Calculations on Ga3PAs2 (#156) (in the unit cell of In3PAs2) with PET-MAD-S 1.6+D3(BJ) (machine-learned potential) yield a B0 of 25 GPa.
As measured, WN (P-6m2) has a bulk modulus of 342 GPa (powder, hydrostatic volume compression). With DFT (PBE), we obtain for δ-tungsten mononitride (#187) a B0 of 376 GPa.